DFT-LDA gives GeSiCSn [Cm] (+1.5% biaxial (100) strain at constant perpendicular cell length) a near-Fermi-level density of states (DOS, window half-width ≈ 0.2 eV) of 0.260 states/eV per atom, an E_strain of 4.261 meV/atom and a ⟨σ∥⟩ (tension positive) of 2.378 GPa.
DFT (r2SCAN) predicts that LaTaO4 [P-4m2] (remark: doubtful: it includes the strain energy of another functional's geometry) has a formation energy of -3.14 eV/atom.
PW91 gives TiZrHfN3 [P3m1] a near-Fermi-level density of states (DOS, window half-width ≈ 0.2 eV) of 0.353 states/eV per atom.
DFT (PBEsol) gives V3NbSi3Ge [Pm] a density of 6.028 g/cc, an average distance from each atom to its closest neighbor of 2.528 Å, an a-axis length of 4.653 Å, a b-axis length of 3.043 Å, a c-axis lattice parameter of 7.834 Å and a lattice parameter β (conventional cell) of 90.06 deg.
DFT (PBE) gives FeNiLuO4 [R3m] (+3.6% isotropic strain within the (0001) plane) (remark: doubtful) a near-Fermi-level density of states (DOS, window half-width ≈ 0.2 eV) of 0.733 states/eV per atom, a spin polarization near the Fermi level of -66.09 % and an E_strain of 16.55 meV/atom.
MACE-MPA-0 (machine-learned potential) gives CoMnNa2As2 [P-4m2] a mean atomic volume of 18.6 Å^3/atom.
WC gives ordered In0.25Al0.75Sb0.25As0.75 [Cm] a theoretical band gap Eg of 0.84 eV.
DFT-LDA gives Y2ScInN4 [R3m] a direction-averaged hole mass mh (harmonic mean) of 0.426 m₀.
PBE+D3(BJ) gives ZnPbTe2 [P-4m2] (remark: doubtful: the cell is unstable against strain in DFT) an elastic constant C11 of 49.66 GPa, an elastic constant C12 of 24.72 GPa, an elastic constant C13 of 38.82 GPa, an elastic constant C33 of 66.51 GPa and an elastic constant C44 of -25.81 GPa.
SCAN gives RuAl2 [I4/mmm] a mean atomic volume of 13.7 Å^3/atom.
PW91 gives CdLi3 [Fm-3m] a mean atomic volume of 18.4 Å^3/atom.
HSE06@PBE predicts that a sheet of In6Se5S (under an in-plane biaxial strain of +1.2%) (remark: doubtful) has a VBM depth below vacuum of 6.46 eV.
DFT (r2SCAN) gives AlGaInN3 [P3m1] (+0.75% isotropic strain within the (0001) plane) a CBM effective mass of 0.18 m₀.
WC predicts that SiO2 [P6222] (-0.5% uniaxial strain along [0001]) has an E_strain of 0.107 meV/atom and a tension-positive uniaxial stress of -0.498 GPa.
PBE+D3(BJ) gives MoTiS3Te [P3m1] a density of 5.305 g/cc, an average distance from each atom to its closest neighbor of 2.467 Å, an a-axis length of 3.253 Å, a c-axis lattice parameter of 12.56 Å and a ⟨d⟩ from the Ti site to its 3 NNs of 2.357 Å.
AM05 predicts that ordered Ge0.5Sn0.5O2 [Cmmm] (remark: without LO-TO splitting) has a highest-frequency Γ mode without LO–TO splitting of 753 1/cm.
PET-OMat-S (machine-learned potential) predicts that Fe4Se3F5 [Cmcm] (remark: not the ground state; doubtful: it relaxed to a cell whose proportions differ from the given one's by over 8%; without LO-TO splitting) has a highest-frequency Γ mode without LO–TO splitting of 417 1/cm.
DFT (PBE) gives InCu2ScO4 [P-3m1] (-2% [1-100] uniaxial strain) a mean ε_trans of 0.487 %.
MS2 gives AlB2-type tungsten diboride a lowest zone-center optical phonon frequency (negative if imaginary) of 223.4 1/cm.
DFT (PBE) gives ordered Hf0.5Zr0.5O2 [P-4m2] a mean atomic volume of 11.4 Å^3/atom.
MEAM (force field) predicts that Al3Mg [Cmmm] (+3% biaxial (001) strain at constant perpendicular cell length) has a lowest zone-center optical phonon frequency (negative if imaginary) of 118.6 1/cm.
DFT (PBE) gives Te2SeO9 [P-3m1] a density of 4.857 g/cc, a minimum first-shell coordination distance d_min of Se of 1.833 Å and a longest Se–neighbour distance in the first coordination sphere of 1.833 Å.
SevenNet-l3i5 (machine-learned potential) gives InBSb2 [R3m] a formation energy of 0.42 eV/atom.
DFT (r2SCAN) predicts that LaHg [Pm-3m] (on the lattice of LaZn) has a near-Fermi-level density of states (DOS, window half-width ≈ 0.2 eV) of 1.235 states/eV per atom and an avg. Fermi velocity vF of 3.923 10⁵ m/s.
PET-OMAD-S (machine-learned potential) predicts that NbScN2O [Cmmm] (+1% [010] uniaxial strain) has an E_strain of 0.668 meV/atom and a tension-positive uniaxial stress of 1.425 GPa.
DFT (PBE) gives ZrSi5C6 [P31m] an elastic-constant Debye temperature TD of 852.1 K.
WC predicts that B3 magnesium monoxide has a G_VRH of 41.22 GPa, a Hill-averaged Young's modulus of 110.2 GPa, an elastic constant C11 of 133.7 GPa, an elastic constant C12 of 101.6 GPa and an elastic constant C44 of 76.00 GPa. Measurements on MgO (Fm-3m) find a Young's modulus of 310 GPa (ceramic, typical value). Measurements on MgO (rock salt, Fm-3m) find a shear modulus of 130.3 GPa (single crystal, 300 K, Brillouin light scattering with XRD).
PBE+U gives Cr3AsF12 [Im-3m] a mean atomic volume of 15.3 Å^3/atom.
PET-MAD-S 1.6 (machine-learned potential) predicts that ordered In0.75Ga0.25P0.25Sb0.75 [Amm2] has a lowest zone-center optical phonon frequency (negative if imaginary) of 37.38 1/cm.
DFT (PBE) predicts that manganese(IV) oxide [I4_1/amd] (remark: not the ground state; doubtful) has a near-Fermi-level density of states (DOS, window half-width ≈ 0.2 eV) of 0.150 states/eV per atom and a spin polarization near the Fermi level of 99.12 %.
DFT (r2SCAN) predicts that lead tin tetrafluoride [C222_1] (+2% biaxial (010) strain at constant perpendicular cell length) has an E_strain of 2.312 meV/atom and a ⟨σ∥⟩ (tension positive) of 1.539 GPa.
PBE+D3(BJ) predicts that AlB2As3 [P-6m2] (P = 8 GPa) has a mean atomic volume of 15.6 Å^3/atom.